ordered ZnSe0.8Te0.2 [R3m, rhombohedral], (11-20) surface, 4.0 Å film | SCAN | computed band gap 2.85 eV
TiSiC2 [P3m1, trigonal], (11-20) surface, 6.5 Å film | HSE06 hybrid DFT | computed band gap 1.65 eV
ferroelectric sodium nitrite | HSE06@PBE | computed band gap 4.34 eV [experiment: optical gap = 3.22 eV (77 K, optical absorption onset)]
ordered Mg0.5Zn0.5O [P3m1, trigonal], (11-20) surface, 6.6 Å film | HSE06+D3(BJ) | computed band gap 3.82 eV [experiment: Mg0.5Zn0.5O (alloy): band gap = 4.5 eV (film)]
Mg4AsBrCl4 [Amm2, orthorhombic] | HSE06 hybrid DFT | computed band gap 3.41 eV
LiSi2N3 [Cmc2_1, orthorhombic] | GW (G0W0@PBE) | computed band gap 6.74 eV [experiment: band gap = 6.4 eV (powder)]
diamond-cubic germanium [Fd-3m, cubic], (111) surface, 10.0 Å film, hydrogen-capped | HSE03 | computed band gap 0.85 eV
monoclinic hafnium dioxide, (010) surface, 10.4 Å film | DFT (PBE) | computed band gap 1.79 eV [experiment: bulk HfO2 (monoclinic, P21/c): band gap = 6.0 eV (approximate)]
hexagonal zinc metatitanate, (0001) surface, 4.6 Å film | r2SCAN meta-GGA | computed band gap 3.27 eV [experiment: bulk ZnTiO3 (R-3): band gap = 3.1 eV]
Cs5AgSe3 [P-62m, hexagonal] | DFT (PBEsol) | computed band gap 0.86 eV
ZnSnAsP [Cc, monoclinic] | HSE06 hybrid DFT | computed band gap 1.15 eV
CsScF4 [I-4m2, tetragonal] | optB88-vdW | computed band gap 6.68 eV
Zn2SSe [R3m] | HSE06 hybrid DFT | computed band gap 2.71 eV
rock-salt AgCl [Fm-3m], (001) surface, 16.6 Å film | PBE0@PBE | computed band gap 3.25 eV [experiment: bulk AgCl (Fm-3m): band gap = 3.0 eV]
TiMoSi2 [Pmn2_1, orthorhombic] | r²SCAN+rVV10 | computed band gap 0.00 eV
ordered Cd0.5Zn0.5S [P3m1, trigonal], (11-20) surface, 3.9 Å film | revPBE | computed band gap 2.90 eV